DFT-r2SCAN run on hexagonal LaH3O3, (0001) surface plane, 9.5 Å slab finished: electron affinity χ = 1.06 eV
r2SCAN+SOC run on Nb3W3Mo intermetallic in Cm, point defect V_W^{0} (site 1 of 3), 28-atom supercell, referenced to the pure elements (remark: doubtful: it includes the strain energy of another functional's geometry) finished: E_form = 3.94 eV
r2SCAN+D3(BJ) run on GaSbSeTe2 in Cm finished: volume per atom = 30.5 Å³/atom
HSEsol run on InZr4C2Se in P-6m2, point defect V_In^{0}, supercell of 32 atoms finished: average DOS within approximately ±0.4 eV of the Fermi level = 0.260 states/eV per atom
DFT-r2SCAN run on weberite CrNiNa2F7, point defect Ni_Cr^{0}, supercell of 44 atoms (remark: not the ground state) finished: avg. 1NN radial relaxation around the defect (+ outward, − inward) = 0.059 angstrom, largest displacement magnitude among host-lattice atoms = 0.151 angstrom
DFT-PBEsol run on cadmium mercury zinc sulfide (Cd2Hg3ZnS6) in P3m1, point defect V_S^{0} (site 5 of 6), supercell of 48 atoms finished: calculated widest gap in the density of states around EF = 0.425 eV, calculated HOMO-LUMO energy gap ΔEHL = 0.425 eV
DFT-PBEsol run on CaV2Ga4 in I4/mmm, (101) surface, 8.1 Å film finished: surface formation energy = 1.52 J m⁻²
r2SCAN+rVV10 run on RhPdZnGa intermetallic in P4mm, (110) surface plane, 10.7 Å slab finished: electron work function = 4.95 eV
DFT-HSE06 run on In2Al intermetallic in Fddd, (010) surface plane, 4.8 Å slab finished: average DOS within approximately ±0.2 eV of the Fermi level = 0.503 states/eV per atom
PET-MAD-S 1.6 (machine-learned potential) run on TiTaMoIr intermetallic in F-43m finished: isotropic shear modulus μ (Hill approximation) = 94.29 GPa, VRH-averaged elastic modulus E = 245.4 GPa, single-crystal elastic constant C11 = 335.0 GPa, single-crystal elastic constant C12 = 141.2 GPa, single-crystal elastic constant C44 = 92.58 GPa, Poisson's ratio (Hill) = 0.301
DFT-PBEsol run on beryllium zinc sulfide (BeZn3S4) in P-43m, point defect Cd_Zn, 1 out of 12 finished: substitution energy = 0.57 eV
DFT-HSE06 run on IrRhZnIn intermetallic in P-43m finished: E_form = -0.44 eV per atom
DFT-r2SCAN run on PtIn2 intermetallic in Fm-3m finished: average DOS within approximately ±0.4 eV of the Fermi level = 0.402 states/eV per atom
DFT-r2SCAN run on potassium sodium indium arsenide (K2NaInAs2) in C2/c, point defect K_In^{0}, supercell of 24 atoms finished: avg. 1NN radial relaxation around the defect (+ outward, − inward) = 0.311 angstrom, largest displacement magnitude among host-lattice atoms = 0.352 angstrom
rVV10 run on tin zinc oxide (Sn2ZnO3) in Pmn2_1 finished: bulk modulus = 25 GPa
DFT-HSE06 run on Ni2Sn3 in P63/mmc, (0001) surface, 12.4 Å film (remark: doubtful) finished: average DOS within approximately ±0.2 eV of the Fermi level = 0.366 states/eV per atom
DFT-HSE06 run on magnesium lead sulfide (MgPb4S5) in C2/m, point defect Al_Pb (site 1 of 2), 1 out of 12 finished: substitution energy = 0.03 eV
DFT-r2SCAN run on Zn3SSeTe in Imm2, (100) surface plane, 8.1 Å slab finished: electron affinity χ = 3.53 eV
DFT (LDA) run on indium gallium arsenide (In5Ga2As7) in R3m, point defect V_Ga^{0} (site 2 of 2), 42-atom supercell, referenced to the pure elements (remark: doubtful: it includes the strain energy of another functional's geometry) finished: E_form = 3.42 eV
DFT-r2SCAN run on Hf2Ni2Zn3 in C2/m finished: average DOS within approximately ±0.2 eV of the Fermi level = 0.503 states/eV per atom
DFT-HSE06 run on lanthanum cobalt germanide (LaCoGe2) in Cmcm, (001) surface plane, 12.6 Å slab finished: calculated E_gap = 0.00 eV
DFT-PBEsol run on Ga2Al4N3As3 in P3m1 finished: average DOS within approximately ±0.4 eV of the Fermi level = 0.113 states/eV per atom
TPSS run on SnPb4S4Se in C2/m, point defect V_Pb^{0} (next to 6 S), 30-atom supercell, referenced to the pure elements (remark: doubtful: it includes the strain energy of another functional's geometry) finished: E_form = 1.84 eV
DFT-PBEsol run on CaMg4Ag2 intermetallic in P4_2/mnm finished: single-crystal elastic constant C33 = 75.41 GPa, single-crystal elastic constant C44 = 33.92 GPa, Poisson's ratio (Hill) = 0.287, polycrystalline longitudinal sound velocity = 4.538 km/s, vt (polycrystal) = 2.479 km/s, elastic Debye temperature θD = 292.1 K
DFT-r2SCAN run on gallium aluminum antimonide (Ga2AlSb3) in Cmc2_1, (100) surface plane, 13.0 Å slab finished: electron affinity χ = 3.79 eV
MACE-MPA-0 (machine-learned potential) run on strontium hafnium bismuth oxide (Sr2HfBiO6) in P2_1/c finished: E_form = -2.75 eV per atom
DFT-HSE06 run on Nb4Au intermetallic in C2/m, (001) surface plane, 16.2 Å slab (remark: doubtful: it includes the strain energy of another functional's geometry) finished: surface formation energy = 2.29 J m⁻²
HSEsol run on BiAsSe in Pnma, point defect Te_As, 1 out of 8 finished: average DOS within approximately ±0.4 eV of the Fermi level = 0.165 states/eV per atom
MS-PBEl run on Hf3AlN in Cmcm finished: E_form = -0.93 eV per atom
DFT-r2SCAN run on Ti2Rh in I4/mmm, Lu substituting for Rh, 1 in 9 finished: unit-cell parameter a = 3.107 angstrom, c-axis lattice parameter = 9.725 angstrom, mean dopant-site bond length (CN = 8) = 2.787 angstrom, relative change in volume per atom = 2.946 %
DFT-PBEsol run on calcium bismuth oxide (CaBiO3) in R3 finished: isotropic shear modulus μ (Hill approximation) = 43.19 GPa, VRH-averaged elastic modulus E = 113.0 GPa, single-crystal elastic constant C11 = 175.2 GPa, single-crystal elastic constant C12 = 94.36 GPa
r2SCANh run on strontium iron tantalum oxide (Sr2FeTaO6) in Fm-3m (remark: not the ground state) finished: calculated widest gap in the density of states around EF = 2.358 eV, calculated HOMO-LUMO energy gap ΔEHL = 2.358 eV, max. atomic spin moment ms = 4.161 μ_B [experiment: Sr2FeTaO6 (alloy, Pnma): band gap 2.08 eV (nanostructure, diffuse reflectance)]